At the r2SCAN level, Ni2Si3 [P63/mmc] shows a volume per atom of 13 A^3/atom.
According to r2SCAN+rVV10, YAs [F-43m] has a volume per atom of 33 A^3/atom. When YAs (Fm-3m) is measured, the volume is 24.21 Å³/atom (diffraction).
According to r2SCAN+rVV10, Ga4Mg8Ca [I4/mmm] has a volume per atom of 21 A^3/atom.
According to r2SCAN, Zn12Sm [I4/mmm] has a volume per atom of 15 A^3/atom. Experimentally, it has a volume of 15.98 Å³/atom (diffraction).
At the r2SCAN level, Hg2CdSe2S [Cmc21] shows a volume per atom of 28 A^3/atom.
According to r2SCAN, MnGaSn [I4/mmm] has a volume per atom of 19 A^3/atom.
At the r2SCAN level, Sc4NiTe [P21/m] shows a volume per atom of 21 A^3/atom.
At the PBEsol level, Ba6Ca7 [C2/m] shows a volume per atom of 48 A^3/atom.
At the r2SCAN level, La16FePd31B32C16 [I-42m] shows a volume per atom of 13 A^3/atom.
According to r2SCAN, ZnNa2Ge2S6 [Cc] has a volume per atom of 23 A^3/atom. In experiments on it, the volume is 22.68 Å³/atom (293 K, diffraction).
According to r2SCAN+U, α-tellurium(IV) oxide (spin-restricted) has a volume per atom of 15 A^3/atom. Experiment gives TeO2 (P41212) a volume of 14.70 Å³/atom (diffraction).
At the r2SCAN level, SnNbO4 [C2/c] shows a volume per atom of 13 A^3/atom.
According to r2SCAN, Y2NiInSn5 [Amm2] has a volume per atom of 25 A^3/atom.
At the HSE06 level, BiBa6P3 [P21/m] shows a volume per atom of 41 A^3/atom.
According to r2SCAN, 4H hexagonal metallic silver has a volume per atom of 17 A^3/atom. When it is measured, the volume is 18.04 Å³/atom (diffraction).
At the r2SCAN+D4 level, Y3C [C2/m] shows a volume per atom of 26 A^3/atom.